First-principles data

ZrMoN2 in P-6m2, uniaxially strained by +1% along [1-100]
functional: DFT (PBE)
density of states within about 0.2 eV of the Fermi level: 0.533 states/eV per atom
mean Fermi velocity: 2.597 10⁵ m/s
energy relative to the unstrained cell: 1.147 meV/atom
uniaxial stress, positive in tension: 3.155 GPa

AlTaN2O in C2/m
functional: DFT (PBEsol)
electron effective mass: 0.47 m_e

half-Heusler TiRuSb in F-43m
functional: AM05
volume: 19.1 Å³/atom

MgZnO2 in Pm, biaxial ε_∥ = +1%, (010) plane
functional: DFT (PBEsol)
longest distance from Zn to its first shell of neighbours: 2.007 Å
strain normal to the (010) plane: -1.031 %

Au3Cu5Sn8 in Pm, uniaxially strained by +1% along [001]
functional: PET-OMat-S (machine-learned potential)
energy relative to the unstrained cell: 0.575 meV/atom
uniaxial stress, positive in tension: 0.848 GPa

Co3Cr4O6F6 in I-43m
functional: PBE+U
lattice constant a: 8.175 Å

FeSbS4 in Cmmm
functional: DFT (PBEsol)
largest spin moment on one atom: 1.960 μB

Mo2SeTe3, sheet, +1.5% biaxial strain in its plane
functional: rSCAN
density of states within about 0.2 eV of the Fermi level: 0.275 states/eV per atom

TaNbMoP3 in P3m1
functional: PET-MAD-S 1.6 (machine-learned potential)
formation energy: -0.92 eV/atom

Hf2VNbN4 in P-6m2, in the Hf2TaNbN4 lattice
functional: r2SCAN meta-GGA
theoretical band gap: 0.00 eV

Pt2Ge in P6_3/mmc
functional: DFT-LDA
density of states within about 0.2 eV of the Fermi level: 0.535 states/eV per atom

ZnSiN2 in P3m1, +2.4% biaxial strain in the (0001) plane, other dimensions held
functional: AM05
energy relative to the unstrained cell: 14.41 meV/atom
mean in-plane stress, positive in tension: 9.530 GPa

YMnBi2 in I4/mmm, +3% biaxial strain in the (100) plane
functional: MACE-MPA-0 (machine-learned potential)
volume: 26.6 Å³/atom

wurtzite MgTe, uniaxially strained by +3% along [1-100]
functional: LDA (VWN)
electron effective mass: 0.16 m_e

ZrTiO4 in Cmmm, biaxial ε_∥ = +1.6%, (100) plane
functional: PET-OMAD-S (machine-learned potential)
lowest optical phonon at the zone centre (negative if imaginary): -238.0 cm⁻¹

ScTaO4 in Cmmm, biaxial ε_∥ = -2%, (100) plane
functional: MACE-MPA-0 (machine-learned potential)
energy relative to the unstrained cell: 14.42 meV/atom
mean in-plane stress, positive in tension: -9.958 GPa

Hf2CH in R-3m
functional: rVV10
volume: 12.5 Å³/atom

S in P3_121
functional: DFT (PBE)
remark: without LO-TO splitting
highest zone-center phonon: 486 cm-1
experiment: S (orthorhombic S8, Fddd): highest zone-centre phonon = 470 cm⁻¹ (powder, Raman)

Zr3CN2 in Immm, +2% uniaxial strain along [001]
functional: DFT (PBEsol)
density of states within about 0.2 eV of the Fermi level: 0.285 states/eV per atom
energy relative to the unstrained cell: 5.920 meV/atom
uniaxial stress, positive in tension: 7.819 GPa

GaAlAsSb in Pmm2, in the GaAlPSb lattice
functional: SCAN
theoretical band gap: 0.41 eV

SnPtS4, atomically thin sheet, in the SnPtSe4 lattice
functional: DFT (PBEsol)
mean distance to the nearest neighbour: 2.442 Å
height between the outermost atoms: 2.648 Å
mean distance from the S site to its 3 nearest neighbours: 2.515 Å

Ge2Si3 in R3m, +2.4% (0001) biaxial strain, out-of-plane dimension fixed
functional: GFN1-xTB (tight binding)
theoretical band gap: 0.41 eV

SnC5Si2 in P3m1
functional: PET-OMat-S (machine-learned potential)
shear modulus (Hill average): 85.79 GPa
Young's modulus (Hill average): 219.4 GPa
elastic constant C11: 245.2 GPa
elastic constant C12: 98.80 GPa
elastic constant C13: 98.61 GPa
elastic constant C33: 453.3 GPa

Pb4SnS5 in Immm, +6.75% shear strain between [100] and [001]
functional: DFT-LDA
energy relative to the unstrained cell: 25.97 meV/atom
shear stress: 5.014 GPa

alpha-Ti in P63/mmc, +0.8% biaxial strain in the (0001) plane
functional: DFT (PBEsol)
lattice constant a: 2.920 Å
lattice constant c: 4.546 Å
density: 4.736 g/cm³
mean distance to the nearest neighbour: 2.830 Å
shortest distance from Ti to its first shell of neighbours: 2.830 Å
longest distance from Ti to its first shell of neighbours: 2.920 Å
experiment: unstrained Ti (P63/mmc): a = 2.951, c = 4.683 Å (polycrystal, X-ray diffraction); unstrained Ti (hex, P63/mmc): density = 4.51 g/cm³

InGa4ScN6 in Cm
functional: DFT (PBEsol)
density: 5.813 g/cm³
mean distance to the nearest neighbour: 1.971 Å
lattice constant a: 12.04 Å
lattice constant b: 3.285 Å
lattice constant c: 7.787 Å
β of the conventional cell: 104.1 °

B3 ZnO, biaxial ε_∥ = +1%, (111) plane
functional: GW (G₀W₀@PBE)
theoretical smallest direct gap: 1.601 eV
experiment: unstrained ZnO (zinc blende, F-43m): band gap = 3.27 eV

LuScO3 in R3m, uniaxially strained by +3% along [0001], zero transverse strain
functional: PET-OMat-S (machine-learned potential)
remark: without LO-TO splitting
highest zone-center phonon: 571 cm-1

BaSrNiWO6 in F-43m, uniaxially strained by +1.6% along [001]
functional: PBEsol+U
largest spin moment on one atom: 1.717 μB

HfSnTe2Se2 in C2, uniaxially strained by -0.75% along [100]
functional: HSE06 hybrid DFT
theoretical band gap: 0.98 eV

CaVS3 in P4mm, spins ferromagnetic
functional: DFT (PBE)
theoretical band gap: 0.00 eV

Na2TaNbO6 in R3
functional: DFT-LDA
remark: doubtful: it includes the strain energy of another functional's geometry
formation energy: -2.88 eV/atom